DFT results

tetragonal Cr2B (-1% uniaxial strain along [001]) was studied in SevenNet-0 (machine-learned potential), where its V/N equals 9 Å³/atom. When unstrained Cr2B (I4/mcm) is measured, the volume is 9.67 Å³/atom (diffraction). Within HSE06+D3, BI3 in P63/m (at 8 GPa) is found to have a V/N of 27 Å³/atom. Experiment gives BI3 (P63/m) at ambient pressure a volume of 38.48 Å³/atom (diffraction).